{"compound": "triclinic C2H7ClN4O4Te", "space_group": "P-1, #2", "method": "r2SCAN+D3(BJ)", "volume [Å³ per atom]": 11}
{"compound": "monoclinic HgCd5S3Te3", "space_group": "Cm, #8", "system": "-0.8% (001) biaxial strain", "method": "Stillinger-Weber (force field)", "volume [Å³ per atom]": 29}
{"compound": "rhombohedral FeBaSb2O6", "space_group": "R3, #146", "method": "MACE-MPA-0 (machine-learned potential)", "volume [Å³ per atom]": 18}
{"compound": "C14H14Cl2N2O4Pt", "space_group": "C2/c", "system": "at 3 GPa", "method": "rVV10", "volume [Å³ per atom]": 9, "experimental value": "C14H14Cl2N2O4Pt (C2/c) at ambient pressure: volume = 10.99 Å³/atom (150 K, diffraction)"}
{"compound": "triclinic C7H16F3NO3S", "space_group": "P-1, #2", "system": "2 GPa", "method": "PET-OMAD-S+D3(BJ) (machine-learned potential)", "volume [Å³ per atom]": 8, "experimental value": "C7H16F3NO3S (P-1) at ambient pressure: volume = 10.01 Å³/atom (173 K, diffraction)"}
{"compound": "triclinic C18H10F3NO6S4", "space_group": "P-1, #2", "system": "2 GPa", "method": "rVV10", "volume [Å³ per atom]": 10, "experimental value": "C18H10F3NO6S4 (P-1) at ambient pressure: volume = 11.74 Å³/atom (300 K, diffraction)"}
{"compound": "tetragonal GaHg2NaO4", "space_group": "I-42m, #121", "method": "HSE12", "volume [Å³ per atom]": 15}
{"compound": "hexagonal manganese silicon nitride", "space_group": "P6_3/mmc, #194", "method": "HSE06", "remark": "not the ground state", "volume [Å³ per atom]": 10, "experimental value": "MnSiN2 (Pna21): volume = 10.83 Å³/atom (diffraction)"}
{"compound": "wurtzstannite copper zinc tin sulphide", "system": "-1.2% (010) biaxial strain", "method": "HSE06", "volume [Å³ per atom]": 20, "experimental value": "unstrained Cu2ZnSnS4 (I-4): volume = 20.02 Å³/atom (293 K, diffraction)"}
{"compound": "orthorhombic CuCd5", "space_group": "Cmmm, #65", "method": "r2SCAN", "volume [Å³ per atom]": 20}
{"compound": "tetragonal AlCa2O4", "space_group": "I4/mmm, #139", "method": "r2SCAN", "volume [Å³ per atom]": 11}
{"compound": "delafossite CuScO2", "space_group": "R-3m, #166", "system": "+1.5% (0001) biaxial strain", "method": "r2SCAN", "volume [Å³ per atom]": 13, "experimental value": "unstrained CuScO2 (R-3m): volume = 12.75 Å³/atom (diffraction)"}
{"compound": "CdHg2S2Se", "space_group": "Cmc21", "system": "at 1.5 GPa", "method": "r2SCAN", "volume [Å³ per atom]": 26}
{"compound": "monoclinic Pb3Cd5S7Te", "space_group": "Cm, #8", "method": "HSE06", "volume [Å³ per atom]": 29}
{"compound": "AlCrNi2C", "space_group": "P4/mmm", "method": "r2SCAN", "volume [Å³ per atom]": 11}
{"compound": "trigonal ZrHf3Sb2As2", "space_group": "P3m1, #156", "method": "PET-MAD-S 1.6 (machine-learned potential)", "volume [Å³ per atom]": 22}